DFT results

- orthorhombic CSi4 (Imm2, No. 44), biaxially strained by +1.5% in the (001) plane: r2SCAN meta-GGA (remark: doubtful: the k-mesh, or the interpolation on it, may be too coarse) density of states within about 0.2 eV of the Fermi level 0.037 states/eV per atom
- orthorhombic CoRh3Sc2Sn2 (Fmmm, No. 69): HSE06 hybrid DFT density of states within about 0.2 eV of the Fermi level 0.401 states/eV per atom
- MnRh2Sb (I4/mmm): DFT (PBEsol) net moment 1.04 μB/atom
- monoclinic AlO3V (C2/m, No. 12), up-up-down magnetic order: DFT (PBEsol) net moment 0.13 μB/atom
- alpha-AgGaO2 (R-3m, No. 166), biaxially strained by +1.5% in the (0001) plane: SevenNet-l3i5 (machine-learned potential) volume 12.9 Å³/atom; vs experiment: unstrained AgGaO2 (Pna21): volume 13.59 Å³/atom (293 K, diffraction)
- rhombohedral Ni3Ti2V (R-3m, No. 166): r2SCAN meta-GGA density of states within about 0.2 eV of the Fermi level 1.268 states/eV per atom
- rhombohedral Co2Fe2In (R-3m, No. 166): DFT-LDA energy of formation 0.11 eV/atom
- C2H7ClN4O5 (P21/c), at 2 GPa: rVV10 calculated band gap 4.70 eV
- monoclinic Ba5Hg (C2/m, No. 12): DFT (PBEsol) bulk modulus 11 GPa
- cubic AgF3Hg (Pm-3m, No. 221): SCAN density of states within about 0.2 eV of the Fermi level 0.144 states/eV per atom
- SnHg5S3TeSe2 (Cm): LAK (remark: doubtful: it includes the strain energy of another functional's geometry) energy of formation -0.01 eV/atom
- tetragonal Au9Cu2Mn (P4/mmm, No. 123): PBEsol+DMFT calculated band gap 0.00 eV
- orthorhombic Al2AsGaP2 (Immm, No. 71), under an applied pressure of 10 GPa: r2SCAN meta-GGA density of states within about 0.2 eV of the Fermi level 0.367 states/eV per atom
- cubic CrRu3 (Pm-3m, No. 221): LAK density of states within about 0.2 eV of the Fermi level 1.042 states/eV per atom, mean Fermi velocity 4.443 10⁵ m/s
- hexagonal ordered SnTe0.5Se0.5 (P-6m2, No. 187): HSE06 hybrid DFT (remark: doubtful: it includes the strain energy of another functional's geometry) energy of formation -0.26 eV/atom
- CsRbK2Sr4Bi4 (I4mm), -0.8% biaxial strain in the (001) plane: DFT (PBEsol) median energy of the optical transitions 2.857 eV, energy relative to the unstrained cell 0.445 meV/atom, mean in-plane stress, positive in tension -0.175 GPa
- La2Co3RuGe4 (P-4m2): DFT (PBEsol) net moment 0.10 μB/atom
- ZnCdMnNbO6 (P1), spins ferromagnetic: DFT (PBEsol) energy of formation -1.84 eV/atom
- rhombohedral AuCu3S2 (R32, No. 155): DFT (PBEsol) mean electron mass 0.58 m_e
- tetragonal CaF2I2Rb2 (I4/mmm, No. 139): PET-MAD-S 1.6 (machine-learned potential) volume 29.3 Å³/atom
- trigonal Pt4S3Se7Sn (P3m1, No. 156), biaxially strained by -1.5% in the (0001) plane: HSE06+D3 calculated smallest direct gap 1.325 eV, energy relative to the unstrained cell 5.626 meV/atom, mean in-plane stress, positive in tension -2.838 GPa
- orthorhombic Ag5Pd5Sn2 (Pmm2, No. 25), Pmm2 ordered phase, 17% dissimilar pairs: MACE-MPA-0 (machine-learned potential) volume 17.5 Å³/atom
- hexagonal ordered Ta3Ga0.5Al0.5 (P-6m2, No. 187): HSE06 hybrid DFT calculated band gap 0.00 eV
- rhombohedral Ca2LaO6Ta (R-3, No. 148): r2SCAN meta-GGA bulk modulus 135 GPa